1. tetragonal VNb2O6 (P42/mnm), neutral O vacancy (site 2 of 2), 36-atom cell, from the pure elements: GGA-PBEsol (remark: not the ground state) formation energy 5.35 eV
2. orthorhombic SnCdO3 (Pnma), (100) face, 5.6 Å film: HSEsol theoretical smallest direct gap 2.461 eV; vs lab value: bulk SnCdO3 (Pnma): band gap 3.0 eV (powder)
3. tetragonal In3AuBa (I4mm), (100) face, 7.1 Å film: GGA-PBEsol (remark: doubtful) density of states within about 0.2 eV of the Fermi level 0.534 states/eV per atom
4. monoclinic ordered Zn0.75Cd0.25S (Pm): HSE density 4.268 g/cm³, mean distance to the nearest neighbour 2.369 Å, lattice constant a 6.795 Å, lattice constant b 3.904 Å, lattice constant c 13.02 Å, β of the conventional cell 100.2 °